DFT results

compound & space group & method & remark & formation energy per atom [eV atom⁻¹] & experiment \\
\hline
orthorhombic Ba2ZnAsBi & Cmc21 & PET-OMat-S (machine-learned potential) & - & -0.80 & - \\
orthorhombic ZrSiC2 & Pmc21 & LDA & doubtful: it includes the strain energy of another functional's geometry & -0.11 & - \\
trigonal Pb4GeSi7 & P3m1 & LDA & doubtful: it includes the strain energy of another functional's geometry & 0.35 & - \\
CuAlS2 & R3m & GAM & doubtful: it includes the strain energy of another functional's geometry & -0.30 & - \\
Y3TaSe7 & Cmcm & revTPSS & doubtful: it includes the strain energy of another functional's geometry & -1.44 & - \\
trigonal Sn2NiAuCu & P3m1 & r2SCAN & - & -0.05 & - \\
Ga3In4As4Sb3 & R3m & r2SCAN & - & -0.33 & - \\
orthorhombic SnGe5C2 & Pmm2 & r2SCAN & - & 0.43 & - \\
monoclinic Cd3MgTe4 & Pc & r2SCAN & - & -0.69 & - \\
Sc5AlN6 & P4/mmm & WC & doubtful: it includes the strain energy of another functional's geometry & -1.94 & - \\
C10F8N2 & P21/c & r2SCAN+rVV10+SOC & - & -0.67 & - \\
Sr2ZnN2O8 & C2/m & r2SCAN & - & -1.35 & - \\
orthorhombic InGa3PBi3 & Pmm2 & PET-MAD-S 1.6 (machine-learned potential) & - & -0.07 & - \\
cubic RhFeTaTi & F-43m & r2SCAN & - & -0.35 & - \\
monoclinic CH7P7Se4 & Pc & HSE06+D3(BJ) & doubtful: it includes the strain energy of another functional's geometry & 0.17 & - \\
monoclinic LuYSrF8 & C2/m & HSE06 & - & -4.25 & - \\
trigonal Ni2TiSi6 & P-3m1 & HSE06 & doubtful: it includes the strain energy of another functional's geometry & -0.33 & - \\
tetragonal In4Ni & I41/a & PET-OMat-S (machine-learned potential) & - & -0.05 & - \\
orthorhombic SnZnCu2S4 & Ama2 & r2SCAN & - & -0.58 & SnZnCu2S4 (I-4): formation enthalpy = -468 kJ/mol (at 298 K, by reaction calorimetry from simple sulphides) \\
FeCu2Au & R-3m & optPBE-vdW & - & 0.16 & - \\
Cs2CrF5 & P4/mmm & r2SCAN & - & -3.14 & - \\
rhombohedral Ga4NPSb2 & R3m & revTPSS & doubtful: it includes the strain energy of another functional's geometry & 0.07 & - \\
orthorhombic Zn2CuBa & Cmcm & HSE06 & doubtful: it includes the strain energy of another functional's geometry & -0.17 & - \\
monoclinic Hf2S3 & C2/m & r2SCAN & - & -1.78 & - \\
cubic LuLa6Se8 & Fm-3m & HSE06 & - & -2.19 & - \\
cubic RuTlCsBr6 & F-43m & PBEsol & - & -0.91 & - \\
CeReIn5 & P4/mmm & MACE-MPA-0 (machine-learned potential) & - & -0.07 & - \\
trigonal PtHfS4 & P-3m1 & r2SCAN+rVV10 & - & -1.20 & - \\
Hf2IrAl5 & C2/m & optB88-vdW & doubtful: it includes the strain energy of another functional's geometry & -0.37 & - \\
trigonal CdSb2 & P-3m1 & LDA & doubtful: it includes the strain energy of another functional's geometry & 0.09 & - \\
GeO2 & C2/m & MACE-MPA-0 (machine-learned potential) & - & -1.76 & GeO2 (amorphous): formation enthalpy = -128.3 kcal/mol (298 K, glass) \\
tetragonal AlIn8 & I4/mmm & LDA & - & 0.05 & - \\